Calculated properties

According to r²SCAN+rVV10, Eu2I6Pb [R-3m, rhombohedral] has a volume per atom of 43.1 Å³/atom.
At the DFT (r2SCAN) level, Ag3O3Tl [P2_1/c, monoclinic] shows a volume per atom of 15.3 Å³/atom.
At the DFT (r2SCAN) level, BaO4Tl2 [Pnma, orthorhombic] shows a volume per atom of 15.5 Å³/atom.
At the r²SCAN+rVV10 level, LaB3O6 [C2/c] (no spin) shows a volume per atom of 10.4 Å³/atom. Experimentally, LaB3O6 (C2/c) has a volume of 10.60 Å³/atom (diffraction).
According to DFT (r2SCAN), Ca5Pt3 [I4/mcm, tetragonal] (non-spin-polarized) has a volume per atom of 24.2 Å³/atom.
At the DFT (r2SCAN) level, Y2Ni2Hg [Cmmm] shows a volume per atom of 19.9 Å³/atom.
At the DFT-PBE level, AuBa3I3O2 [R32, rhombohedral] shows a volume per atom of 35.7 Å³/atom.
According to DFT (r2SCAN), NaTlF2 [Pbcm] has a volume per atom of 17.6 Å³/atom.
According to r²SCAN+rVV10, Cr3F2O4 [P4_2/mnm, tetragonal] has a volume per atom of 9.9 Å³/atom.
At the DFT (r2SCAN) level, Mn2SiO4 (dimanganese silicate) [I-42m, tetragonal] shows a volume per atom of 13.4 Å³/atom. Experimentally, Mn2SiO4 (Pnma) has a volume of 11.61 Å³/atom (diffraction).
At the DFT (r2SCAN) level, Cl6Li2Tc [P-31m, trigonal] shows a volume per atom of 20.5 Å³/atom.
According to DFT (r2SCAN), PtSnY [F-43m, cubic] has a volume per atom of 24.2 Å³/atom.